Compound, Space group, System, Theory, Remark, Result, measured
MnIr3, #221, -, r2SCAN meta-GGA, -, shear modulus 163 GPa; E 410 GPa, -
Na3TbHfO5, P2/c, -, r2SCAN meta-GGA, -, volume 13.0 Å³/atom, -
Gd2HfO5, #63, -, HSE06 hybrid DFT, -, computed bandgap 5.43 eV, -
Tb3Fe2Si3, Cmcm, -, r2SCAN meta-GGA, -, ΔEf -0.64 eV/atom, -
KSrNbVO6, #70, -, r2SCAN meta-GGA, -, shear modulus 118 GPa; E 293 GPa, -
Ti2TaVN6, #99, treated as non-magnetic, r2SCAN meta-GGA, -, ΔEf -1.26 eV/atom, -
MnFeAl2, #47, -, r2SCAN meta-GGA, -, net magnetic moment μ 0.00 μB/atom, "MnFeAl2 (alloy, Pm-3m): saturation moment per atom 0.44 μB (2 K, SQUID)"
VF2, P42/mnm, -, r2SCAN+U, -, largest local moment 2.28 μB; μ0M 0.00 T; energy of the lowest non-ferromagnetic order relative to the ferromagnetic state -4.2 meV per magnetic atom, -
YZrIrO6, P321, -, r2SCAN meta-GGA, -, ΔEf -2.57 eV/atom, -
FeCo2, #71, -, revTPSS, -, largest local moment 2.56 μB; μ0M 2.13 T; magnitude of the spin polarization at the Fermi level 64 %; energy of the lowest non-ferromagnetic order relative to the ferromagnetic state 94 meV per magnetic atom, -
pseudobrookite-type Ga2TiO5, -, -, r2SCAN meta-GGA, -, net magnetic moment μ 0.00 μB/atom, -
(100) Mn3Ni24Sn5 surface, #221, -, r2SCAN meta-GGA, -, surface energy γ 1.94 J m⁻², -
ZrCoRh2, #139, -, r2SCAN meta-GGA, -, crystal density 9.75 g/cm^3; cohesive energy per atom 5.80 eV/atom, -
FeNi2Au, #123, -, r2SCAN meta-GGA, -, largest local moment 3.35 μB; μ0M 1.09 T; magnitude of the spin polarization at the Fermi level 61 %; energy of the lowest non-ferromagnetic order relative to the ferromagnetic state 28 meV per magnetic atom, -
BaAuGaSe3, #43, -, r2SCAN+rVV10, -, ΔEf -1.15 eV/atom, -
PtSnO4, #26, -, r2SCAN meta-GGA, -, computed bandgap 1.95 eV, -
NbV2O7, #205, -, r2SCAN meta-GGA, -, computed bandgap 0.00 eV, -
sodium hydroxide, #57, -, r2SCAN meta-GGA, -, bulk elastic modulus 44 GPa, -
LaThC, #129, -, r2SCAN+rVV10, -, crystal density 8.36 g/cm^3; cohesive energy per atom 6.37 eV/atom, -
Cu2VO3, #190, -, r2SCAN+U, -, largest local moment 0.88 μB; μ0M 0.00 T; energy of the lowest non-ferromagnetic order relative to the ferromagnetic state -3 meV per magnetic atom, -
Ti2MnGa, #216, -, r2SCAN meta-GGA, -, ΔEf -0.39 eV/atom, -
Bi2TeS2, Pnma, -, r2SCAN+rVV10, -, ΔEf -0.37 eV/atom, -
MnFeIn2O6, #59, -, r2SCAN+U, -, bulk elastic modulus 186 GPa, -
BaTi5Al3, #123, -, r2SCAN meta-GGA, the magnetic order is undecided, largest local moment 0.58 μB; μ0M 0.00 T; magnitude of the spin polarization at the Fermi level 0.00 %, -
MgMn2Rh2P4, #11, -, r2SCAN+rVV10, -, volume 14.3 Å³/atom, -
chromium monotelluride, #129, -, r2SCAN with spin-orbit coupling in second variation, -, μ_orb of the most magnetic atom (r2SCAN) 0.009 μB, -
Cu4O, Imma, -, r2SCAN meta-GGA, -, crystal density 8.16 g/cm^3; energy relative to competing phases 41 meV per atom; cohesive energy per atom 3.95 eV/atom; N(EF) 0.22 per eV per atom, -
CuAl2SbO6, #2, -, r2SCAN+rVV10, -, volume 10.0 Å³/atom, -
(100) InGe2As surface, #122, -, r2SCAN meta-GGA, -, surface energy γ 0.67 J m⁻², -
MgCoC, #62, -, r2SCAN meta-GGA, -, volume 11.1 Å³/atom, -
Cu, Fm-3m, -, r2SCAN meta-GGA, -, centroid of the occupied copper d states -3.04 eV, -
K5Ag4TbCu4F32, #75, -, HSE06 hybrid DFT, -, ΔEf -1.92 eV/atom, -